Calculated properties

We ran TM on hexagonal SnMn3 in P63/mmc, hexagonal and found that its DOS within ~0.4 eV of E_F is 0.911 states/eV per atom, its spin polarisation in the vicinity of the Fermi level is -38.42 % and its maximum spin magnetic moment on a single atom is 3.396 Bohr magnetons. Measurements on SnMn3 (P63/mmc) find an ordered moment of 3 μB (hexagonal, AB-stacked breathing kagome, for Mn, neutron diffraction).
We ran r²SCAN on In3GaSbAs3 in Pm (remark: doubtful: the gap is so narrow that the bands may be inverted) and found that its m_e* is 0.08 m0.
We ran HSE on the point defect Pb_Sn (site 1 of 2) in Sn5Mg2 in P4/mbm, tetragonal (5% Pb doping) (remark: doubtful) and found that its DOS within ~0.4 eV of E_F is 0.419 states/eV per atom.
When the point defect In_Sr in strontium dioxide in Cmcm, orthorhombic (1-in-12 replacement) is calculated with r²SCAN, the theoretical largest energy gap near the Fermi level is 0.888 eV and the theoretical HOMO-LUMO energy gap ΔE_HL is 0.888 eV.
When the point defect Ca_Mg in MnMgRb2F6 in Fm-3m, cubic (1-in-4 replacement) is calculated with GGA-PBEsol, the theoretical largest energy gap near the Fermi level is 2.445 eV and the theoretical HOMO-LUMO energy gap ΔE_HL is 2.445 eV.
We ran r²SCAN on the (11-20) surface of La3Pd2Ag in R-3c (11.5 Å film) and found that its DOS within ~0.2 eV of E_F is 0.965 states/eV per atom.
We ran r2SCAN+rVV10 on the neutral point defect H_i in Mn6N in C2/m, monoclinic (Mn-rich limit, 28-atom supercell) (remark: doubtful: it includes the strain energy of another functional's geometry) and found that its formation enthalpy is 0.4 eV.
We ran r²SCAN on CsI2F in P4/mmm, tetragonal and found that its harmonic mean of the directional hole effective masses is 1.325 m0.